DFT results

MACE-MPA-0 (machine-learned potential) predicts that WHfCAl (R3m) (on the lattice of WTiCAl) (remark: without LO-TO splitting) has an ω$_{max}$(Γ) of 586 1/cm. DFT-PBE predicts that orthorhombic VCrSe$_{4}$ (Imma, #74) (2 GPa) has a density of states within about 0.4 eV of the Fermi energy of 0.636 states/eV per atom, a spin polarisation near the Fermi level of 2.17 % and a largest atomic spin magnetic moment of 2.383 Bohr magnetons. PW91 predicts that monoclinic Ni$_{2}$Pt$_{2}$GeSi$_{3}$ (Pm, #6) (remark: doubtful: it includes the strain energy of another functional's geometry) has a formation energy from the elements of -0.50 eV atom⁻¹. In experiments on unstrained GaAs (F-43m), the hole mass is 0.5 m_e (averaged). DFT-PBEsol predicts that GaAs (under biaxial strain of -1% in the (001) plane) has a direction-averaged hole mass m$_{h}$ (harmonic mean) of 0.065 m_0, an energy relative to the unstrained structure of 1.659 meV per atom and a mean in-plane stress σ$_{∥}$ (positive = tensile) of -1.164 GPa. DFT-HSE06 predicts that a sheet of AgCrP2Se6 (+3.6% uniaxial strain in its plane, at right angles to a shortest lattice vector, other dimensions held) has an ionization potential (IP) of 6.17 eV. As measured, CaF2 (Fm-3m) has a volume of 13.59 Å³/atom (diffraction). DFT-PBEsol predicts that cubic CaF$_{2}$ has a cell volume per atom of 13.3 Å³ per atom. DFT (LDA) predicts that MoSeTe (P-6m2) (-1% biaxial strain in the (0001) plane) has an energy relative to the unstrained structure of 3.035 meV per atom and a mean in-plane stress σ$_{∥}$ (positive = tensile) of -2.110 GPa. MACE-MPA-0+D3(BJ) (machine-learned potential) gives trigonal Ga$_{8}$Te$_{3}$Se$_{3}$S$_{2}$ (P3m1, #156) (remark: without LO-TO splitting) an ω$_{max}$(Γ) of 296 1/cm. DFT-PBEsol gives orthorhombic In$_{5}$Ag$_{7}$ (Imm2, #44) ([100] axis strained by +2.4%, remaining dimensions unchanged) (remark: doubtful) an energy relative to the unstrained structure of 3.332 meV per atom. PET-OMat-S (machine-learned potential) gives ZrTaC2 (R-3m) (+2.4% uniaxial strain along [0001]) an energy relative to the unstrained structure of 8.571 meV per atom and a uniaxial normal stress (compression negative) of 9.409 GPa. DFT (LDA) predicts that monoclinic WHfO$_{4}$ (P2$_{1}$/c, #14) (+0.5% uniaxial deformation along [010]) has a lattice parameter a of 5.645 Å, a b of 4.830 Å, a c lattice constant of 5.682 Å, a mass per unit volume of 10.19 g/cm^3, an average nearest-neighbour interatomic distance of 1.997 Å and a minimum first-shell distance around Hf of 2.035 Å. DFT-PBE predicts that orthorhombic NiFe$_{2}$Pt$_{3}$ (Pmm2, #25) has a total magnetic moment per atom of 1.21 μ_B/atom. MACE-MPA-0 (machine-learned potential) predicts that tetragonal Al$_{3}$Pd$_{3}$Sc$_{2}$ (P$\bar{4}$m2, #115) (under biaxial strain of +1.5% in the (001) plane) has an energy relative to the unstrained structure of 3.278 meV per atom and a mean in-plane stress σ$_{∥}$ (positive = tensile) of 2.063 GPa. optB86b-vdW predicts that monoclinic ordered PtS$_{0.6}$Se$_{1.4}$ (Cm, #8) has a density of states within about 0.4 eV of the Fermi energy of 0.230 states/eV per atom. DFT-PBE gives hexagonal W$_{2}$Nb$_{3}$Si$_{3}$ (P6$_{3}$/mcm, #193) (same cell size and shape as Zr$_{3}$W$_{2}$Si$_{3}$) a density of states within about 0.4 eV of the Fermi energy of 0.779 states/eV per atom. DFT-PBE predicts that tetragonal BiPbMg$_{2}$Br$_{3}$ (P4/mmm, #123) has a formation energy from the elements of -0.85 eV atom⁻¹. MS2 predicts that tetragonal GeZnO$_{2}$ (P4mm, #99) (remark: doubtful: it includes the strain energy of another functional's geometry) has a formation energy from the elements of -0.95 eV atom⁻¹. MACE-MPA-0 (machine-learned potential) predicts that InAlO3 (C2/m) has a cell volume per atom of 11.2 Å³ per atom. rigid-ion Morse (force field) predicts that hexagonal ordered Ge$_{0.5}$Si$_{0.5}$O$_{2}$ (P$\bar{6}$m2, #187) has a cell volume per atom of 18.9 Å³ per atom. MACE-MPA-0 (machine-learned potential) predicts that tetragonal TiNbSr$_{2}$O$_{6}$ (P4/mmm, #123) has an elastic stiffness c44 of 76.75 GPa, a polycrystalline Poisson's ratio ν (Hill average) of 0.275, a longitudinal acoustic velocity (polycrystalline average) of 7.379 km s⁻¹, a v$_{t}$ (polycrystal) of 4.113 km s⁻¹ and a θ$_{D}$ from elastic constants of 580.3 K. PET-MAD-S 1.6 (machine-learned potential) predicts that orthorhombic WTi (Cmmm, #65) has a cell volume per atom of 16.1 Å³ per atom. DFT-PBE predicts that BiNiO3 (R3c) has a lowest zone-center optical phonon frequency (negative if imaginary) of 70.84 1/cm. r2SCAN+D3(BJ)-ATM gives monoclinic La$_{2}$GeSiO$_{7}$ (Cm, #8) (remark: doubtful: it includes the strain energy of another functional's geometry) a formation energy from the elements of -3.12 eV atom⁻¹. MACE-MPA-0 (machine-learned potential) gives YLiOS (P3m1) a lowest zone-center optical phonon frequency (negative if imaginary) of 106.5 1/cm. DFT-PBE gives tetragonal SnRuSr$_{2}$O$_{6}$ (I4/m, #87) (remark: not the ground state; doubtful) a largest atomic spin magnetic moment of 1.077 Bohr magnetons. CHGNet 0.3.0 (machine-learned potential) predicts that monoclinic Bi$_{3}$SbPO$_{4}$Cl (Cm, #8) (under biaxial strain of +1.2% in the (001) plane) has an energy relative to the unstrained structure of 1.072 meV per atom and a mean in-plane stress σ$_{∥}$ (positive = tensile) of 0.704 GPa. optB88-vdW predicts that hexagonal ZrWS$_{2}$Te$_{2}$ (P$\bar{6}$m2, #187) has an elastic stiffness c33 of 51.55 GPa and an elastic stiffness c44 of 11.09 GPa. DFT-PBEsol gives alpha-Ti (P63/mmc) (+2.25% uniaxial strain along [0001], other dimensions held) an average nearest-neighbour interatomic distance of 2.882 Å, a minimum first-shell distance around Ti of 2.882 Å and a distance from titanium to the furthest atom in its first coordination sphere of 2.901 Å. PBE0 predicts that rhombohedral NbVAg$_{2}$O$_{6}$ (R3, #146) (same cell size and shape as Ag$_{2}$TaNbO$_{6}$) has a calculated E$_{g}$ of 3.74 eV. WC predicts that MnFe7 (P2/m) (+3% biaxial strain in the (001) plane) has a total magnetic moment per atom of 2.05 μ_B/atom. PET-MAD-S 1.6+D3(BJ) (machine-learned potential) predicts that monoclinic PtZrS$_{4}$ (P2/m, #10) (-3% (100) biaxial strain, out-of-plane dimension fixed) has an energy relative to the unstrained structure of 17.91 meV per atom and a mean in-plane stress σ$_{∥}$ (positive = tensile) of -4.951 GPa. DFT-r2SCAN gives orthorhombic Ta$_{5}$Zr$_{2}$TiSi$_{4}$ (Cmm2, #35) a formation energy from the elements of -0.66 eV atom⁻¹.